How well do first-principles methods describe LiNi2Sn (Fm-3m)?

### Lattice constant a
| source | value | notes |
|---|---|---|
| r2SCAN | 5.945 Å | calculated |
| PBE | 6.009 Å | calculated |
| PBEsol | 5.917 Å | calculated |
| expt. | 5.963 Å | diffraction |

### Volume
| source | value | notes |
|---|---|---|
| r2SCAN | 13.11 Å³/atom | calculated |
| vdW-DF-cx | 13.42 Å³/atom | calculated |
| LDA | 12.48 Å³/atom | calculated |
| PET-OMat-S (machine-learned potential) | 13.43 Å³/atom | calculated |
| SCAN | 12.91 Å³/atom | calculated |
| PET-OMAD-S (machine-learned potential) | 12.94 Å³/atom | calculated |
| PBE | 13.56 Å³/atom | calculated |
| PBEsol | 12.95 Å³/atom | calculated |
| MACE-MPA-0 (machine-learned potential) | 13.46 Å³/atom | calculated |
| r²SCAN+rVV10 | 12.97 Å³/atom | calculated |
| expt. | 13.25 Å³/atom | diffraction |